Simulation summary

ordered V₃W₀.₅Mo₀.₅ (space group Amm2) by DFT (PBEsol) (remark: without LO-TO splitting) => ω_max(Γ) 291 cm⁻¹
ZnPb₂I₆ (zinc lead iodide) (space group C2/m) by r²SCAN+rVV10 => lowest ω_opt(Γ) (< 0 if imaginary) -49.75 cm⁻¹
MoAl (space group Pmma) by EAM (force field) => V/N 17.6 Å³ per atom
Al₂Au₂SeS₃ (space group C2), using the Ag₂Al₂SeS₃ cell parameters by HSE06 hybrid DFT => calculated smallest direct gap 3.058 eV
intermetallic NbWRhCu (space group Pmm2) by DFT (PBEsol) => lowest ω_opt(Γ) (< 0 if imaginary) 72.53 cm⁻¹
AlZnAsS (space group R3m) by WC => calculated smallest direct gap 1.350 eV
MnFe2Pd3 (space group P4/mmm) by PBEsol+SOC (remark: not the ground state) => DOS near EF (about ±0.2 eV) 0.680 states/eV per atom, maximum atom-resolved spin moment 3.655 μB, largest magnitude of the atomic orbital moment μL 0.068 μB
HfTi₂SnC₄ (hafnium titanium tin carbide) (space group P3m1) by DFT (PBEsol) => lowest ω_opt(Γ) (< 0 if imaginary) 72.62 cm⁻¹
ordered Ga₀.₅Al₀.₅S (space group P6̄m2) by DFT-LDA => lowest ω_opt(Γ) (< 0 if imaginary) 26.10 cm⁻¹, ⟨ε∞⟩ 6.566, directionally averaged long-wavelength refractive index 2.562, optical birefringence (extraordinary minus ordinary) -0.302
CuAl2-type Fe₂B, at 4 GPa by r²SCAN+rVV10 => calculated Eg 0.00 eV [experiment: Fe2B (I4/mcm) at ambient pressure: band gap = 0 eV (a metal, no gap)]
In₂TaNbO₈ (indium tantalum niobium oxide) (space group P2), +1.5% isotropic strain within the (010) plane by r²SCAN+D3(BJ) (remark: without LO-TO splitting) => ω_max(Γ) 808 cm⁻¹
stannite HgCu₂GeS₄, -0.5% isotropic strain within the (110) plane by r²SCAN+SOC => V/N 19.7 Å³ per atom [experiment: unstrained HgCu2GeS4 (I-42m): volume = 19.84 Å³/atom (diffraction)]
RePt8 (space group I4/mmm) by vdW-DF2 => DOS near EF (about ±0.2 eV) 1.559 states/eV per atom
TaNi2Al (space group Immm) by optB86b-vdW => DOS near EF (about ±0.4 eV) 0.614 states/eV per atom
MnZnSe₂ (manganese zinc selenide) (space group R3̄m) by HSE06 hybrid DFT (remark: not the ground state) => enthalpy of formation -0.77 eV/atom
NaOsF₆ (sodium osmium fluoride) (space group R3̄) by r2SCAN meta-GGA => V/N 13.1 Å³ per atom